Within rev-vdW-DF2, MnCoNi₄ (No. 25) is found to have a computed bandgap energy of 0.00 eV.

ZrSn₂S₃Se₃ (No. 156) was studied in GW (G0W0 from r2SCAN), where its computed minimum vertical band gap equals 2.132 eV.

Within HSE06 hybrid DFT, AgGaTe2 (P3m1) (on the lattice of InGaTe2) is found to have a computed bandgap energy of 0.00 eV. When unstrained AgGaTe2 (I-42d) is measured, the band gap is 1.36 eV.

In₃Al₄Sb₇ (No. 160) was studied in HSE12s+SOC, where its computed minimum vertical band gap equals 0.985 eV.